Simulation summary

r²SCAN+SOC gives Nb2VMo [P4/mmm] a calculated band gap of 0.0 eV.
r²SCAN+SOC gives molybdenum arsenide (Mo$_3$As) [Pm-3n] a calculated band gap of 0.0 eV.
r²SCAN+rVV10 gives ordered SnSe$_{0.25}$S$_{0.75}$ [Cm] a formation energy of -0.5 eV per atom.
DFT-r2SCAN gives Cd1 Mg1 Se2 Te1 Zn1 [Pm] a density of 4.818 g/cm³, a mean distance to the nearest neighbour of 2.573 Å, a lattice constant a of 7.422 Å, a lattice constant b of 4.291 Å, a lattice constant c of 10.84 Å and a β of the conventional cell of 103.2 °.
DFT-r2SCAN predicts that Co1 Ni1 O2 Te2 [P4mm] (-1.2% biaxial strain in the (001) plane) (remark: doubtful) has a lowest optical phonon at the zone centre (negative if imaginary) of -323.3 cm⁻¹.
DFT-PBEsol gives Ba2 I2 Mg1 Te2 [I4/mmm] a mean electronic relative permittivity of 5.607 and a long-wavelength refractive index (mean over directions) of 2.368.
DFT-r2SCAN predicts that intermetallic Ta$_2$CoRu$_5$ [I4/mmm] has a density of states within about 0.4 eV of the Fermi level of 1.045 states/eV per atom.
DFT-r2SCAN gives intermetallic TiAgAl$_2$ [P4/mmm] an elastic Debye temperature of 420.2 K.
DFT-PBEsol gives intermetallic In$_2$Pd$_3$Zn [P4/mmm] a density of states within about 0.2 eV of the Fermi level of 0.354 states/eV per atom, a shear modulus (Hill average) of 36.52 GPa, a Young's modulus (Hill average) of 101.2 GPa, an elastic constant C11 of 165.6 GPa, an elastic constant C12 of 140.7 GPa and an elastic constant C13 of 135.0 GPa.
MS2 gives In1 K1 P2 S6 [Imm2] a hole mass (harmonic mean over directions) of 0.828 m_e.
PET-OMat-S (machine-learned potential) predicts that titanium iridium silicide (Ti$_2$IrSi$_2$) [P4/mbm] has a bulk modulus of 177 GPa.
In the lab, SrTe (Fm-3m) shows a smallest direct gap of 3.6 eV (optical spectroscopy). DFT-HSE06 gives rock-salt SrTe [Fm-3m] a calculated band gap of 2.5 eV.